At the SevenNet-l3i5 (machine-learned potential) level, tetragonal HfCuP2 [P4/nmm] shows a C44 of 37.40 GPa, a Poisson's ratio (Hill) of 0.402, an isotropic aggregate V_P of 4.916 km s⁻¹, a transverse wave speed c_T in a polycrystalline solid of 1.986 km s⁻¹ and a Debye temperature from elastic constants of 273.0 K.
At the GGA-PBEsol level, cubic Ga2PdRu [Fm-3m] shows a C44 of 80.18 GPa, a Poisson's ratio (Hill) of 0.363, an isotropic aggregate V_P of 5.115 km s⁻¹, a transverse wave speed c_T in a polycrystalline solid of 2.371 km s⁻¹ and a Debye temperature from elastic constants of 331.9 K.
According to PET-OMAD-S (machine-learned potential), tetragonal InNbZr2 [P4/mmm] has a C44 of 45.35 GPa, a Poisson's ratio (Hill) of 0.377, an isotropic aggregate V_P of 4.204 km s⁻¹, a transverse wave speed c_T in a polycrystalline solid of 1.868 km s⁻¹ and a Debye temperature from elastic constants of 228.8 K.
According to PET-OMat-S (machine-learned potential), tetragonal AlIn4AgTe8 [P-42m] has a C44 of 14.10 GPa and a Poisson's ratio (Hill) of 0.266.
At the MACE-MPA-0 (machine-learned potential) level, Sc8C4N [R-3m] shows a C44 of 61.19 GPa and a Poisson's ratio (Hill) of 0.248.
According to MACE-MPA-0 (machine-learned potential), tetragonal ZnCo4 [I4/m] has a C44 of 105.3 GPa, a Poisson's ratio (Hill) of 0.329, an isotropic aggregate V_P of 5.457 km s⁻¹, a transverse wave speed c_T in a polycrystalline solid of 2.757 km s⁻¹ and a Debye temperature from elastic constants of 407.6 K.
At the GGA-PBEsol level, tetragonal Be3CdTe4 [I-42m] shows a C44 of 37.91 GPa, a Poisson's ratio (Hill) of 0.267, an isotropic aggregate V_P of 4.176 km s⁻¹, a transverse wave speed c_T in a polycrystalline solid of 2.355 km s⁻¹ and a Debye temperature from elastic constants of 267.6 K.
According to PET-OMat-S (machine-learned potential), hexagonal Cr6ZrGe6 [P6/mmm] has a C44 of 103.0 GPa, a Poisson's ratio (Hill) of 0.236, an isotropic aggregate V_P of 6.227 km s⁻¹, a transverse wave speed c_T in a polycrystalline solid of 3.659 km s⁻¹ and a Debye temperature from elastic constants of 500.3 K.
At the PET-OMat-S (machine-learned potential) level, rhombohedral MoMnIn2O6 [R3] shows a C44 of 42.41 GPa, a highest Γ-point phonon frequency of the simulation cell of 589.5 cm^-1, a Poisson's ratio (Hill) of 0.367, an isotropic aggregate V_P of 5.623 km s⁻¹, a transverse wave speed c_T in a polycrystalline solid of 2.580 km s⁻¹ and a Debye temperature from elastic constants of 370.8 K.
According to PET-OMat-S (machine-learned potential), Co3Ni2Cu5 [P3m1] has a C44 of 51.28 GPa and a Poisson's ratio (Hill) of 0.325.
At the PET-MAD-S 1.6 (machine-learned potential) level, tetragonal Al2CuLiSe4 [I-42m] shows a C44 of 30.81 GPa, a Poisson's ratio (Hill) of 0.299, an isotropic aggregate V_P of 4.555 km s⁻¹, a transverse wave speed c_T in a polycrystalline solid of 2.439 km s⁻¹ and a Debye temperature from elastic constants of 288.7 K.
At the PET-OMAD-S (machine-learned potential) level, BaYBi [I4/mmm] shows a C44 of 11.55 GPa, a Poisson's ratio (Hill) of 0.265, an isotropic aggregate V_P of 2.860 km s⁻¹, a transverse wave speed c_T in a polycrystalline solid of 1.618 km s⁻¹ and a Debye temperature from elastic constants of 161.9 K.
At the PET-OMAD-S (machine-learned potential) level, hexagonal NbZrN2 [P63mc] shows a C44 of 167.8 GPa and a Poisson's ratio (Hill) of 0.289.
At the SevenNet-0 (machine-learned potential) level, LaYMg6 [P4/mmm] shows a C44 of 19.60 GPa, a highest Γ-point phonon frequency of the simulation cell of 203.3 cm^-1, a Poisson's ratio (Hill) of 0.338, an isotropic aggregate V_P of 4.330 km s⁻¹, a transverse wave speed c_T in a polycrystalline solid of 2.142 km s⁻¹ and a Debye temperature from elastic constants of 243.2 K.
At the GGA-PBEsol level, cubic BiInRh [F-43m] shows a C44 of 24.41 GPa, a Poisson's ratio (Hill) of 0.374, an isotropic aggregate V_P of 3.623 km s⁻¹, a transverse wave speed c_T in a polycrystalline solid of 1.627 km s⁻¹ and a Debye temperature from elastic constants of 193.8 K.
According to PET-OMAD-S (machine-learned potential), tetragonal Al5CuRu4 [P4/mmm] has a C44 of 108.8 GPa, a Poisson's ratio (Hill) of 0.279, an isotropic aggregate V_P of 6.364 km s⁻¹, a transverse wave speed c_T in a polycrystalline solid of 3.522 km s⁻¹ and a Debye temperature from elastic constants of 495.6 K.
According to GGA-PBEsol, cubic UN has a C44 of 39.09 GPa, a largest atomic spin magnetic moment of 0.880 Bohr magnetons, a Poisson's ratio (Hill) of 0.366, an isotropic aggregate V_P of 4.697 km s⁻¹, a transverse wave speed c_T in a polycrystalline solid of 2.160 km s⁻¹ and a Debye temperature from elastic constants of 301.2 K. Experimentally, it has an ordered moment of 0.75 μB (rocksalt, for U, neutron diffraction), a Poisson's ratio of 0.24 (cubic), a longitudinal speed of sound of 4.8 km/s (corrected to zero porosity, by ultrasonic pulse-echo, on a polycrystal), a transverse speed of sound of 2.75 km/s (polycrystal, ultrasonic pulse-echo) and a Debye temperature of 324 K (NaCl type, calorimetric, from specific heat at 1.3 to 4.6 K).
At the MACE-MPA-0 (machine-learned potential) level, tetragonal InK4Br5 [I4/m] shows a C44 of 4.21 GPa, a Poisson's ratio (Hill) of 0.309, an isotropic aggregate V_P of 2.836 km s⁻¹, a transverse wave speed c_T in a polycrystalline solid of 1.490 km s⁻¹ and a Debye temperature from elastic constants of 147.7 K.
At the MACE-MPA-0 (machine-learned potential) level, tetragonal K2Rb2OBr2 [I4/mmm] shows a C44 of 5.14 GPa, a Poisson's ratio (Hill) of 0.279, an isotropic aggregate V_P of 2.903 km s⁻¹, a transverse wave speed c_T in a polycrystalline solid of 1.607 km s⁻¹ and a Debye temperature from elastic constants of 163.8 K.
According to SevenNet-0 (machine-learned potential), W2Co3Cu3 [R32] has a C44 of 59.25 GPa, a highest Γ-point phonon frequency of the simulation cell of 280.7 cm^-1, a Poisson's ratio (Hill) of 0.410, an isotropic aggregate V_P of 4.449 km s⁻¹, a transverse wave speed c_T in a polycrystalline solid of 1.738 km s⁻¹ and a Debye temperature from elastic constants of 252.5 K.
At the r²SCAN level, rhombohedral AuBa2O2F [R-3m] shows a C44 of 12.45 GPa, a Poisson's ratio (Hill) of 0.386, an isotropic aggregate V_P of 3.079 km s⁻¹, a transverse wave speed c_T in a polycrystalline solid of 1.326 km s⁻¹ and a Debye temperature from elastic constants of 158.5 K.
According to MACE-MPA-0 (machine-learned potential), tetragonal Ni3Pd2Pt2Fe3 [P4mm] has a C44 of 101.7 GPa and a Poisson's ratio (Hill) of 0.328.
At the PET-OMAD-S (machine-learned potential) level, orthorhombic Cu7Ag3 [Pmmm] shows a C44 of 76.73 GPa, a Poisson's ratio (Hill) of 0.379, an isotropic aggregate V_P of 4.348 km s⁻¹, a transverse wave speed c_T in a polycrystalline solid of 1.917 km s⁻¹ and a Debye temperature from elastic constants of 274.4 K.
At the GGA-PBEsol level, tetragonal Hg5S2Se2Te [I-4m2] shows a C44 of 20.32 GPa, a Poisson's ratio (Hill) of 0.378, an isotropic aggregate V_P of 3.009 km s⁻¹, a transverse wave speed c_T in a polycrystalline solid of 1.335 km s⁻¹ and a Debye temperature from elastic constants of 146.7 K.
At the SevenNet-0 (machine-learned potential) level, trigonal Zn2CdSTe2 [P3m1] shows a C44 of 11.85 GPa, a Poisson's ratio (Hill) of 0.353, an isotropic aggregate V_P of 3.508 km s⁻¹, a transverse wave speed c_T in a polycrystalline solid of 1.672 km s⁻¹ and a Debye temperature from elastic constants of 183.5 K.
According to SevenNet-0 (machine-learned potential), tetragonal ZnHg3Te4 [I-42m] has a C44 of 14.61 GPa, a Poisson's ratio (Hill) of 0.374, an isotropic aggregate V_P of 2.670 km s⁻¹, a transverse wave speed c_T in a polycrystalline solid of 1.198 km s⁻¹ and a Debye temperature from elastic constants of 123.1 K.
At the SevenNet-0 (machine-learned potential) level, MoNiCu [P-6m2] shows a C44 of 46.30 GPa, a Poisson's ratio (Hill) of 0.368, an isotropic aggregate V_P of 5.544 km s⁻¹, a transverse wave speed c_T in a polycrystalline solid of 2.536 km s⁻¹ and a Debye temperature from elastic constants of 363.6 K.
At the PET-OMat-S (machine-learned potential) level, trigonal Ag7Pd2 [P-31m] shows a C44 of 25.57 GPa, a Poisson's ratio (Hill) of 0.365, an isotropic aggregate V_P of 3.675 km s⁻¹, a transverse wave speed c_T in a polycrystalline solid of 1.695 km s⁻¹ and a Debye temperature from elastic constants of 220.5 K.
At the PET-OMAD-S (machine-learned potential) level, tetragonal Ru3Nb2Y [P4/mmm] shows a C44 of 51.11 GPa, a Poisson's ratio (Hill) of 0.323, an isotropic aggregate V_P of 5.123 km s⁻¹, a transverse wave speed c_T in a polycrystalline solid of 2.620 km s⁻¹ and a Debye temperature from elastic constants of 341.4 K.
At the EAM (force field) level, Co3Ni2Cu3 [R3m] shows a C44 of 57.66 GPa and a Poisson's ratio (Hill) of 0.304.
According to PET-OMAD-S (machine-learned potential), rhombohedral SnPb3S3Se [R3m] has a C44 of 45.33 GPa, a Poisson's ratio (Hill) of 0.300, an isotropic aggregate V_P of 3.403 km s⁻¹, a transverse wave speed c_T in a polycrystalline solid of 1.820 km s⁻¹ and a Debye temperature from elastic constants of 204.7 K.
According to PET-MAD-S 1.6 (machine-learned potential), tetragonal CuAg2Mg [I4/mmm] has a C44 of 56.84 GPa, a Poisson's ratio (Hill) of 0.325, an isotropic aggregate V_P of 4.006 km s⁻¹, a transverse wave speed c_T in a polycrystalline solid of 2.038 km s⁻¹ and a Debye temperature from elastic constants of 270.2 K.